First-principles data

We ran PBEsol on fcc Au and found that its atomic volume is 17.0 Å³ per atom. Experimentally, it has a volume of 16.88 Å³/atom (293 K, diffraction).
We ran PW91 on a nanosheet of GaS and found that its theoretical bandgap energy is 2.57 eV.
When LiPdGa2 (Fm-3m) (at 15 GPa) is calculated with PBEsol, the theoretical bandgap energy is 0.00 eV.
We ran PBEsol on perovskite LaLuO3 (at 4 gigapascals) and found that its atomic volume is 14.1 Å³ per atom.
We ran r2SCAN on rhombohedral C2SiTa (R3m, No. 160) and found that its near-Fermi-level density of states (DOS, window half-width ≈ 0.2 eV) is 0.366 states/eV per atom and its average v_F is 3.741 10⁵ m/s.
We ran MACE-MPA-0 (machine-learned potential) on CuAu-ordered Ga0.5Al0.5As (P-4m2, No. 115) and found that its atomic volume is 23.6 Å³ per atom.
When tetragonal K2O7Zn6 (P42/mnm, No. 136) (biaxial ε_∥ = +1.5%, (100) plane) is calculated with r2SCAN, the theoretical bandgap energy is 1.34 eV.
We ran PBEsol0 on monoclinic ordered In0.125Al0.875N (Pm, No. 6) and found that its theoretical E_g^dir is 4.459 eV.
We ran LDA on trigonal ordered Si0.5Ge0.5 (P3m1, No. 156) and found that its lowest optical phonon frequency at Γ (imaginary shown as negative) is 63.64 1/cm.
We ran PBEsol on tetragonal BClN2Na4 (P4/mmm, No. 123) and found that its lowest optical phonon frequency at Γ (imaginary shown as negative) is 91.00 1/cm.
We ran GFN1-xTB (tight binding) on monoclinic Co3RuSi8 (C2/m, No. 12) (remark: without LO-TO splitting) and found that its highest-frequency Γ mode without LO–TO splitting is 415 1/cm.
When orthorhombic BiCo4O7Sr (Cmc21, No. 36) is calculated with r2SCAN, the largest single-site spin moment (m_max) is 2.590 μ_B.
When CaAl2ZrO6 (R32) is calculated with HSE06@PBE, the theoretical bandgap energy is 5.68 eV.
We ran PBEsol on Sn3Ge3N8 (P-6) (-1% biaxial strain in the (0001) plane) and found that its atomic volume is 14.0 Å³ per atom.
We ran EAM (force field) on monoclinic CoFe3Ni2 (C2/m, No. 12) (remark: without LO-TO splitting) and found that its highest-frequency Γ mode without LO–TO splitting is 297 1/cm.
We ran PBE on a sheet of Sb2Te3 (-1.6% uniaxial strain along a shortest lattice vector) and found that its nearest-neighbor distance averaged over all atoms is 3.044 angstrom, its out-of-plane distance between the outermost atoms is 7.455 angstrom, its shortest Te nearest-neighbour distance is 3.008 angstrom, its first-shell Te bond distance (max.) is 3.188 angstrom and its in-plane strain perpendicular to the loading direction is 0.373 %.
When monoclinic MoReS4 (C2/m, No. 12) is calculated with PBE+D3(BJ), the atomic volume is 17.0 Å³ per atom.
When a sheet of Mo2SSe3 (+2.25% biaxial strain in its plane) is calculated with PBEsol (remark: without LO-TO splitting), the highest-frequency Γ mode without LO–TO splitting is 405 1/cm.
We ran PET-OMat-S (machine-learned potential) on rhombohedral AlBi2O6Sc (R3, No. 146) and found that its Hill-averaged shear modulus G_H is 55.94 GPa, its Young's modulus (Voigt–Reuss–Hill average) is 143.8 GPa, its elastic stiffness constant C11 is 229.2 GPa, its elastic stiffness constant C12 is 112.2 GPa, its elastic stiffness constant C13 is 46.99 GPa and its elastic stiffness constant C33 is 168.1 GPa.
We ran WC on body-centered cubic Co and found that its total magnetic moment per atom is 1.68 μB per atom. When it is measured, the saturation moment per atom is 1.41 μB (bcc).
We ran PBE+D3(BJ) on trigonal ordered Hf0.5Zr0.5S2 (P-3m1, No. 164) (biaxial ε_∥ = -2.4%, (0001) plane) and found that its a-axis length is 3.530 angstrom, its length of lattice vector c is 23.14 angstrom, its density ρ is 5.295 g/cm³, its nearest-neighbor distance averaged over all atoms is 2.528 angstrom, its shortest Zr nearest-neighbour distance is 2.536 angstrom and its first-shell Zr bond distance (max.) is 2.536 angstrom.
We ran MEAM (force field) on gamma′-AlNi3 and found that its atomic volume is 11.4 Å³ per atom.
When rhombohedral B2CTh (R-3m, No. 166) is calculated with PBEsol, the near-Fermi-level density of states (DOS, window half-width ≈ 0.4 eV) is 0.243 states/eV per atom, the Hill-averaged shear modulus G_H is 129.5 GPa, the Young's modulus (Voigt–Reuss–Hill average) is 317.1 GPa, the elastic stiffness constant C11 is 421.5 GPa, the elastic stiffness constant C12 is 66.90 GPa and the elastic stiffness constant C13 is 101.0 GPa.
When orthorhombic ordered PbSnSTe0.5Se0.5 (Pmm2, No. 25) (biaxial ε_∥ = +2%, (001) plane) is calculated with PBE, the first-shell Se bond distance (max.) is 3.153 angstrom and the out-of-plane strain ε_⊥ for the (001) orientation is -1.639 %.